Calculated properties

1. ordered Mg0.5Zn0.5O [R-3m, #166], +1.2% uniaxial strain along [0001]: r2SCAN meta-GGA computed direct gap E_g,dir 3.334 eV [lab value: Mg0.5Zn0.5O (alloy, P63mc): band gap 4.5 eV (film)]
2. GeSi2O6 [C2, #5], -2.4% biaxial strain in the (001) plane: HSE06 hybrid DFT computed direct gap E_g,dir 6.961 eV
3. AlBNAs [P-6m2, #187]: r2SCAN+D3(BJ) computed direct gap E_g,dir 1.019 eV
4. cubic perovskite PbTiO3: GW (G₀W₀@PBE) computed direct gap E_g,dir 2.832 eV